At the HSE06 hybrid DFT level, CsNa2TaSe4 (No. 121) shows a V/N of 33.7 Å3/atom.
At the PET-OMat-S (machine-learned potential) level, La4Cu4As3P (Imm2) shows a V/N of 21.2 Å3/atom.
According to MACE-MPA-0 (machine-learned potential), Mg2Ru2Sn (No. 127) has a V/N of 18.3 Å3/atom.
According to r2SCAN meta-GGA, CoGa2 (No. 139) has a V/N of 14.7 Å3/atom.
At the rev-vdW-DF2 level, Ga2AlInSe2S2 (No. 8) shows a V/N of 24.5 Å3/atom.
According to r2SCAN meta-GGA, Co2FeNi (Pmm2) (remark: doubtful: this method may have relaxed the cell to another structure than the given one) has a V/N of 11.1 Å3/atom.
At the r2SCAN meta-GGA level, CaPbSn2Te3S (No. 12) shows a V/N of 31.5 Å3/atom.
At the r2SCAN meta-GGA level, wurtzite aluminum arsenide (No. 186) shows a V/N of 22.9 Å3/atom. As measured, AlAs (F-43m) has a volume of 22.67 Å³/atom (diffraction).
According to r²SCAN+rVV10, CaGe2As2 (No. 166) has a V/N of 22.2 Å3/atom.
According to PET-OMAD-S (machine-learned potential), V4ZnGeC2 (P-6m2) has a V/N of 11.5 Å3/atom.
At the DFT (PBEsol) level, Sr2AuAl (No. 160) shows a V/N of 34.3 Å3/atom.
At the PET-OMat-S (machine-learned potential) level, Au4Ag2Cd2Sn (C2/m) shows a V/N of 19.9 Å3/atom.
According to EAM (force field), TiCu8 (No. 139) has a V/N of 12.4 Å3/atom.
According to DFT (PBEsol), Ag3AuSn4 (No. 64) has a V/N of 22.5 Å3/atom.
According to r2SCAN meta-GGA, PdCuSn2 (No. 164) has a V/N of 19.3 Å3/atom.
According to MACE-MPA-0 (machine-learned potential), TaNbRu2 (P4/mmm) has a V/N of 16.0 Å3/atom.
According to DFT (PBEsol), PdAuSn8 (No. 13) has a V/N of 24.2 Å3/atom.
According to DFT (PBEsol), Zn3Al4Ga (No. 166) has a V/N of 15.6 Å3/atom.
According to r2SCAN meta-GGA, Hf4NbN5 (No. 87) has a V/N of 11.4 Å3/atom.
At the r2SCAN meta-GGA level, CaLa3Y4C16 (I4mm) shows a V/N of 15.4 Å3/atom.
At the DFT (PBEsol) level, YGa2ScN4 (Pmm2) shows a V/N of 13.6 Å3/atom.
According to MACE-MPA-0 (machine-learned potential), YNiIn (No. 189) has a V/N of 20.5 Å3/atom.
According to DFT (PBEsol), MgMnBi2S4Br2 (No. 12) (remark: not the ground state) has a V/N of 22.8 Å3/atom.
According to r2SCAN meta-GGA, Nb2N3 (Pnma) has a V/N of 10.0 Å3/atom.
According to PET-OMat-S (machine-learned potential), Ti4Ru5Sn (No. 123) has a V/N of 15.1 Å3/atom.
According to PET-OMat-S (machine-learned potential), LaB2 (No. 191) has a V/N of 13.7 Å3/atom.
At the DFT (PBEsol) level, YMn2Ga4 (No. 139) shows a V/N of 15.3 Å3/atom.
According to PET-OMat-S (machine-learned potential), SnGe2SeTe2 (No. 8) has a V/N of 28.7 Å3/atom.
According to HSE06+D3, Y2CBr2 (No. 166) has a V/N of 23.9 Å3/atom.
According to PET-OMat-S (machine-learned potential), CaZnAsH (No. 166) has a V/N of 18.2 Å3/atom.
According to HSE06 hybrid DFT, BaSrNi2Zn2Ge4 (No. 21) has a V/N of 19.5 Å3/atom.
At the r2SCAN meta-GGA level, Ba3Ca (P4/mmm) shows a V/N of 59.6 Å3/atom.